{"formula": "ScZnInO4", "sg": "R3m", "xc": "DFT (PBE)", "average electron effective mass [m_e]": 0.26}
{"formula": "Ba2ZrSnO6", "sg": "P4/mmm", "xc": "WC", "harmonic mean of the directional hole effective masses [m_e]": 1.367}
{"formula": "WSTe", "sg": "P-6m2", "case": "(0001) biaxial strain, ε = +1.2%", "xc": "PBE+D3(BJ)", "minimum optical phonon frequency ω_min at the Γ point (imaginary modes negative) [cm-1]": 28.91}
{"formula": "NbVW2", "sg": "P2/m", "xc": "SCAN", "electronic density of states near the Fermi level (within about 0.2 eV) [states/eV per atom]": 0.777, "Fermi velocity averaged over the Fermi surface [10⁵ m/s]": 4.963}
{"formula": "CrF2", "sg": "P2_1/c", "experiment": "volume = 12.96 Å³/atom (diffraction)", "xc": "PBE+D3(BJ)", "volume [A^3/atom]": 13.2}
{"formula": "ZrTi3Si3Ge", "sg": "Pm", "case": "(001) biaxial strain, ε = -1.6%", "xc": "DFT (PBEsol)", "electronic density of states near the Fermi level (within about 0.2 eV) [states/eV per atom]": 0.301, "strain energy [meV per atom]": 7.084, "mean in-plane stress σ∥ (positive = tensile) [GPa]": -4.505}
{"formula": "ordered PbS0.5Te0.5", "sg": "P4/nmm", "case": "under an applied pressure of 3 GPa", "xc": "DFT (r2SCAN)", "volumetric strain [%]": -5.453}
{"formula": "MgZn2O3", "sg": "I-4m2", "case": "(001) biaxial strain, ε = +1.2%", "xc": "SevenNet-l3i5 (machine-learned potential)", "volume [A^3/atom]": 12.4}
{"formula": "EuSrTi2O6", "sg": "I-42m", "xc": "DFT (PBEsol)", "total magnetic moment per atom [Bohr magnetons per atom]": 0.68}
{"formula": "CrN", "sg": "I4/mmm", "case": "+2.4% biaxial (001) strain at constant perpendicular cell length", "xc": "DFT (PBE)", "remark": "doubtful", "electronic density of states near the Fermi level (within about 0.4 eV) [states/eV per atom]": 0.465}
{"formula": "Sr2TiN2Br2", "sg": "I4/mmm", "xc": "LAK", "theoretical minimum direct energy gap [eV]": 0.783}
{"formula": "TaWTiN3", "sg": "P-6", "xc": "MACE-MPA-0 (machine-learned potential)", "volume [A^3/atom]": 10.7}